Calculated properties

## RbNaTlBi, thin (11-20)-oriented layer, about 11 Å thick (on the ordered crystal's own axes), with K for the outermost Na
r2SCAN meta-GGA results
E_vac − E_VBM: 2.45 eV

## LuSBr [Pmmn, No. 59], P_S center, 1 in 8
r2SCAN+D3(BJ) results
remark: doubtful
maximum site-projected spin moment: 0.539 μ_B

## NiRhF₆ [R-3, No. 148], neutral Fᵢ center, 32-atom cell
HSE06 hybrid DFT results
computed energy gap between occupied and unoccupied states: 1.898 eV
cell spin magnetic moment: 11 μ_B
maximum site-projected spin moment: 1.788 μ_B

## HfTi₃Al₂C₂ [P3m1, No. 156], Zr_Ti center (site 3 of 3), 1 in 12
r2SCAN meta-GGA results
DOS within ~0.4 eV of E_F: 0.351 states/eV per atom

## NbO [Pm-3m], Pt substituting for Nb, 1 in 12
r2SCAN meta-GGA results
DOS within ~0.4 eV of E_F: 0.379 states/eV per atom

## Mg₃Zn₃S₅Se [Cm, No. 8]
PET-OMat-S (machine-learned potential) results
formation energy: -1.09 eV/atom

## ZnMnSiO₅ [P-1, No. 2], neutral Mn_Zn center, 32-atom cell, from the pure elements
r2SCAN meta-GGA results
remark: not the ground state
ΔE_f: -0.86 eV

## Bi₂SSe₂ [Pnma, No. 62]
r2SCAN+rVV10 results
V/N: 27.0 Å³ per atom

## CsCuF₃ [P4/mbm, No. 127]
DFT (PBEsol) results
remark: doubtful
C44: 24.23 GPa
isotropic Poisson ratio (VRH): 0.258
longitudinal sound velocity v_l (polycrystalline): 3.334 km s⁻¹
isotropic aggregate V_S: 1.903 km s⁻¹
Debye temperature from elastic constants: 248.6 K

## YCo₂Ga₂ [I4/mmm, No. 139], (100) slab, 6.0 Å film
DFT (PBEsol) results
nearest-neighbor distance averaged over all atoms: 2.408 Å
slab thickness d between the centres of the outermost atoms: 4.268 Å
min. internuclear distance: 2.215 Å

## CsPtF₆ [R-3m, No. 166], (11-20) slab, 12.0 Å film
vdW-DF3-opt2 results
work function Φ: 8.04 eV

## Ti₄O₅ [I4/m, No. 87], C_O center (5-fold site), 1 in 20
r2SCAN meta-GGA results
DOS within ~0.4 eV of E_F: 0.403 states/eV per atom

## Ni₃Ag₃Sn₂ [Pmm2, No. 25], neutral V_Sn center (site 2 of 2), 32-atom cell, from the pure elements
r2SCAN meta-GGA results
ΔE_f: 1.54 eV

## Zr₄CoNi₃ [Pmm2, No. 25], W_Zr center (next to 4 Co and 3 Ni), 1 in 16
r2SCAN meta-GGA results
ΔE_sub: 1.18 eV

## ZrSn₂S₂Se₄ [Cm, No. 8], free-standing 2D crystal, 1 layer
HSE06+D3 results
remark: doubtful
conduction band minimum below the vacuum level: 5.41 eV

## cubic yttrium sesquioxide, Ta_Y center (site 1 of 2), 1 in 16
rev-vdW-DF2 results
remark: doubtful: it includes the strain energy of another functional's geometry
ΔE_sub: 5.12 eV

## CaAg₄P₂ [Cmmm, No. 65]
r2SCAN meta-GGA results
unit-cell parameter a: 4.127 Å
b-axis lattice constant: 15.11 Å
lattice constant c: 4.128 Å

## Hf₅TaFe₄ [P4/mmm, No. 123]
BEEF-vdW results
remark: doubtful: it includes the strain energy of another functional's geometry
formation energy: -0.22 eV/atom

## Ga₃Al₅P₄As₄ [R3m, No. 160], neutral As_Ga center (next to 1 As and 3 P), 48-atom cell
r2SCAN meta-GGA results
average outward displacement of the defect's nearest neighbors: 0.139 Å
maximum host-atom displacement: 0.147 Å

## LaY₂Lu₃O₉ [Cm, No. 8], neutral V_Lu center (site 2 of 3), 30-atom cell, from the pure elements
r2SCAN meta-GGA results
ΔE_f: 13.37 eV

## InAlBP₃ [P3m1, No. 156], (11-20) slab, 3.7 Å film
HSE06 hybrid DFT results
conduction band minimum below the vacuum level: 3.81 eV

## HgGaAlTe4 [I-4], Ge substituting for Al, 1 in 5
r2SCAN meta-GGA results
unit-cell parameter a: 6.220 Å
lattice constant c: 11.97 Å
mean dopant–neighbour distance over the 4 closest atoms: 2.759 Å
volume change per atom: 0.575 %

## TiAu₂ [I4/mmm, No. 139], (101) slab, 15.8 Å film
HSE06 hybrid DFT results
magnetic moment per atom: 0.39 μ_B/atom

## InAlTe₃ [P2₁/c, No. 14], (010) slab, 12.2 Å film
r2SCAN+D4 results
conduction band minimum below the vacuum level: 4.60 eV

## Pb8STe7 [P-1], Sb substituting for Pb (site 2 of 4), 1 in 16
PET-OMat-S (machine-learned potential) results
ΔE_sub: 0.96 eV

## Cd₂Hg₂ZnS₅ [Cm, No. 8]
HSE12s results
computed energy band gap: 1.56 eV

## yavapaiite-type BaZrP₂O₈, neutral Oᵢ center, 36-atom cell
HSE06 hybrid DFT results
maximum host-atom displacement: 1.089 Å

## ordered Mg₀.₂₅Zn₀.₇₅O [C2/m, No. 12], (100) slab, 11.0 Å film
HSE06 hybrid DFT results
computed energy band gap: 3.31 eV
measured: Mg0.25Zn0.75O (alloy, P63mc): band gap 3.83 eV (film, optical absorption)

## Ba2MgAl2As4 [C2/m], (010) surface, 6.1 Å film
r2SCAN meta-GGA results
remark: doubtful: the cell's symmetry or starting geometry may have kept it from a lower structure
γ_surf: 0.91 J/m2

## Mg₃Ir₂PtIn₃ [P-62m, No. 189], (10-10) slab, 6.6 Å film
HSE06 hybrid DFT results
computed energy band gap: 0.00 eV

## Sc5Si2Te2, (001) film, about 11 Å thick (on the ordered crystal's own axes), with La for the outermost Sc
optPBE-vdW results
DOS within ~0.2 eV of E_F: 0.967 states/eV per atom

## Mg2Hf2Ti [I4/mmm], (110) surface, 6.4 Å film
r2SCAN+SOC results
work function Φ: 3.73 eV